Simulation summary

formula & space group & system & theory & remark & result & experiment \\
\hline
CdHgIn2Al2O8 & Pm & -0.8% biaxial strain in the (001) plane & PET-OMAD-S (machine-learned potential) & - & volume 12 Å³/atom & - \\
potassium aurate & P-3m1, No. 164 & - & DFT-PBE & - & density of states within about 0.2 eV of the Fermi level 0.496 states/eV per atom; mean Fermi velocity 2.606 10⁵ m/s & - \\
BaK2S2 & P-3m1, No. 164 & - & DFT (LDA) & - & mean electron effective mass 0.31 m_e & - \\
Ru5Rh & P-3m1, No. 164 & (0001)-plane biaxial strain: +2.4% & PBE+SOC & - & density of states within about 0.4 eV of the Fermi level 0.991 states/eV per atom & - \\
ordered Mg0.5Zn0.5Se & P3m1, No. 156 & - & PBEsol+U & - & bulk modulus 54 GPa & - \\
GeSi3C4 & P3m1 & +1.5% uniaxial strain along [0001], other dimensions held & DFT-PBEsol & - & hole mass (harmonic mean over directions) 0.570 m_e; energy relative to the unstrained cell 3.699 meV/atom; uniaxial stress, positive in tension 7.557 GPa & - \\
ordered Ni2Ge0.5Si0.5 & P-6m2, No. 187 & lattice fixed to that of Pt4GeSi & DFT-PBEsol & - & mean distance to the nearest neighbour 2.476 Å; mean distance from the Ni site to its first shell of neighbours 2.772 Å & - \\
K2NiF4 & I4/mmm & - & DFT-r2SCAN & - & volume 15 Å³/atom & volume 14.99 Å³/atom (diffraction) \\
AuInAsI & P3m1, No. 156 & - & PBEsol+D3 & - & density of states within about 0.2 eV of the Fermi level 0.523 states/eV per atom; mean Fermi velocity 4.849 10⁵ m/s & - \\
PbGe & F-43m, No. 216 & lattice fixed to that of SnGe & LAK & - & density of states within about 0.2 eV of the Fermi level 0.110 states/eV per atom & - \\
LaZn & Pm-3m & - & DFT-PBEsol & - & lattice constant a 3.688 Å; density 6.761 g/cm³; mean distance to the nearest neighbour 3.194 Å & a = 3.758 Å (cubic) \\
YScInN3 & Imm2, No. 44 & - & DFT-PBE & - & shear modulus (Hill average) 95.03 GPa; Young's modulus (Hill average) 239.6 GPa; Poisson's ratio (Hill average) 0.261; longitudinal speed of sound in a polycrystal 6.920 km/s; transverse speed of sound in a polycrystal 3.938 km/s & - \\
La4TiCAs4 & P-6m2, No. 187 & pressure: 2 GPa & DFT-PBEsol & doubtful & density of states within about 0.2 eV of the Fermi level 0.331 states/eV per atom & - \\
2H-CuGaO2 & P63/mmc & - & DFT (LDA) & - & volume 11 Å³/atom & CuGaO2 (R-3m): volume 11.32 Å³/atom (diffraction) \\
CoPtSi4 & R-3m & - & MACE-MPA-0 (machine-learned potential) & - & volume 15 Å³/atom & - \\
GeMnO3 & R-3, No. 148 & - & DFT-r2SCAN & - & net magnetic moment 0.6 μB/atom & - \\
LuAg2NiO4 & C2/m, No. 12 & - & DFT-PBE & - & net magnetic moment 0.1 μB/atom & - \\
YGaAl2N4 & P-42m, No. 111 & lattice fixed to that of InGaAl2N4 & DFT (LDA) & - & mean electron effective mass 0.26 m_e & - \\
Si6GeC5 & P31m, No. 157 & (0001) biaxial strain, ε∥ = +2%, ε⊥ = 0 & DFT (LDA) & - & computed smallest direct gap 1.803 eV & - \\
zircon-type yttrium orthovanadate & - & - & DFT-r2SCAN & - & largest spin moment on one atom 0.000 μB & - \\
cadmium pyroantimonate & Fd-3m, No. 227 & (001)-plane biaxial strain: -3% & DFT-PBE & - & volume 12 Å³/atom & - \\
Na4SbNbAs4 & I222, No. 23 & - & DFT-PBE & - & shear modulus (Hill average) 8.28 GPa; Young's modulus (Hill average) 22.19 GPa; Poisson's ratio (Hill average) 0.341; longitudinal speed of sound in a polycrystal 3.168 km/s; transverse speed of sound in a polycrystal 1.557 km/s & - \\
ordered Ga0.5Al0.5P & P-4m2, No. 115 & - & PET-OMAD-S (machine-learned potential) & - & shear modulus (Hill average) 43.53 GPa; Young's modulus (Hill average) 110.7 GPa; elastic constant C11 147.6 GPa; elastic constant C12 32.63 GPa; elastic constant C13 60.88 GPa; elastic constant C33 120.3 GPa & - \\
Cu2ZrN2 & P-3m1 & - & DFT-PBEsol & - & computed band gap 0.0 eV & - \\